Task: estimate the HSE06@PBE result for NbTa2K3O9 in P4/mmm, no. 123.
Answer: calculated widest gap near the Fermi level 3.513 eV and calculated gap between filled and empty levels 3.513 eV

Task: estimate the PBE result for the Ga_{Si} defect (site 2 of 2) in GeSi3O8 in P-4, no. 81 (substituted fraction x = 1/6).
Answer: calculated widest gap near the Fermi level 4.140 eV and calculated gap between filled and empty levels 0.203 eV

Q: What does PBEsol give for Sc2GaInN4 in P3m1, no. 156?
A: The calculated widest gap near the Fermi level is 1.504 eV and the calculated gap between filled and empty levels is 1.504 eV.

Task: estimate the HSE06 result for the V_{Bi}× defect (site 1 of 2) in a sheet of InBi2SbTe6 (20-site supercell).
Answer: calculated widest gap near the Fermi level 0.504 eV and calculated gap between filled and empty levels 0.000 eV

Task: estimate the HSE06@PBE result for GeSi7 in Pmm2, no. 25.
Answer: calculated widest gap near the Fermi level 1.065 eV and calculated gap between filled and empty levels 1.065 eV

Task: estimate the r²SCAN+rVV10 result for I substituting for Te in BiTeF in P63mc (1 in 8).
Answer: calculated widest gap near the Fermi level 1.170 eV and calculated gap between filled and empty levels 0.000 eV

Q: What does PBEsol give for InAlGa2O6 in R3, no. 146?
A: The calculated widest gap near the Fermi level is 2.610 eV and the calculated gap between filled and empty levels is 2.610 eV.

Q: What does WC give for Al5P3As2 in R3m?
A: The calculated widest gap near the Fermi level is 1.166 eV and the calculated gap between filled and empty levels is 1.166 eV.

Task: estimate the HSE06 result for 2H-WSSe.
Answer: calculated widest gap near the Fermi level 1.387 eV and calculated gap between filled and empty levels 1.387 eV
Measurements on WSSe (P3m1) find an optical gap of 1.9 eV (film, 1 layer, 0 K, photoluminescence).

Q: What does rev-vdW-DF2 give for SiSe2 in Ibam, no. 72?
A: The calculated widest gap near the Fermi level is 1.414 eV and the calculated gap between filled and empty levels is 1.414 eV.
When SiSe2 (phase not stated) is measured, the band gap is 2.4 eV.

Q: What does LDA give for the Si_{Sn}× defect in SnSi5 in P31m, no. 157 (36-site supercell)?
A: The calculated widest gap near the Fermi level is 0.269 eV and the calculated gap between filled and empty levels is 0.269 eV.

Q: What does PBE+D3(BJ) give for Ga2Al2N3P in Pm?
A: The calculated widest gap near the Fermi level is 0.581 eV and the calculated gap between filled and empty levels is 0.000 eV.

Task: estimate the HSE06@PBE result for S substituting for Se in Se in P3121 (1 in 27).
Answer: calculated widest gap near the Fermi level 1.017 eV and calculated gap between filled and empty levels 1.017 eV
When undoped Se (gray, helical chains, P3121) is measured, the band gap is 1.84 eV.

Q: What does PBE0 give for the Al_{Si} defect in TiSiO4 in P-6m2, no. 187 (substituted fraction x = 1/6)?
A: The calculated widest gap near the Fermi level is 5.147 eV, the calculated gap between filled and empty levels is 0.832 eV and the largest spin moment on one atom is 0.173 μB.

Task: estimate the PBEsol result for GaAlO3 in Cm.
Answer: calculated widest gap near the Fermi level 3.166 eV and calculated gap between filled and empty levels 3.166 eV
Experiment gives GaAlO3 (alloy, R-3c) a band gap of 6.45 eV (film, XPS energy-loss onset).

Q: What does GFN1-xTB (tight binding) give for the As_{C} defect (site 3 of 5) in 15R-SiC in R3m, no. 160 (substituted fraction x = 1/20)?
A: The calculated widest gap near the Fermi level is 1.016 eV and the calculated gap between filled and empty levels is 0.000 eV.
Experiment gives undoped SiC (15R, R3m) a band gap of 3.02 eV (0 K, indirect).

Q: What does PBE0@PBE give for ZnLi6Cl8 in Fm-3m, no. 225?
A: The calculated widest gap near the Fermi level is 6.855 eV and the calculated gap between filled and empty levels is 6.855 eV.

Q: What does HSE06 give for the As_{Sb}× defect (site 3 of 5) in Al3Ga3AsSb5 in P1, no. 1 (24-site supercell)?
A: The calculated widest gap near the Fermi level is 0.742 eV and the calculated gap between filled and empty levels is 0.742 eV.

Q: What does HSE06 give for the Cr_{Cd} defect in rock-salt CdO (25% Cr doping)?
A: The calculated widest gap near the Fermi level is 0.762 eV, the calculated gap between filled and empty levels is 0.000 eV and the largest spin moment on one atom is 3.769 μB.
Experiment gives undoped CdO (Fm-3m) an optical gap of 2.1 eV (mostly optical data, may exceed electronic gap).

Task: estimate the LDA result for the V_{As}× defect in Al2InPAs2 in Cm, no. 8 (30-site supercell).
Answer: calculated widest gap near the Fermi level 0.807 eV and calculated gap between filled and empty levels 0.000 eV

Task: estimate the HSE06 result for SnGeO4 in Cmmm, no. 65.
Answer: calculated widest gap near the Fermi level 2.782 eV and calculated gap between filled and empty levels 2.782 eV

Q: What does HSE06@PBE give for Sn substituting for Cd in CdZn2O3 in P3m1 (1 in 4)?
A: The calculated widest gap near the Fermi level is 1.037 eV and the calculated gap between filled and empty levels is 1.037 eV.

Task: estimate the PBEsol0 result for the P_{S} defect (next to 2 Cd and 2 Zn) in ZnCd2S3 in Imm2, no. 44 (substituted fraction x = 1/15) (remark: doubtful).
Answer: calculated widest gap near the Fermi level 1.206 eV

Q: What does HSE06 give for HgCd2Se3 in P3m1, no. 156?
A: The calculated widest gap near the Fermi level is 0.838 eV and the calculated gap between filled and empty levels is 0.838 eV.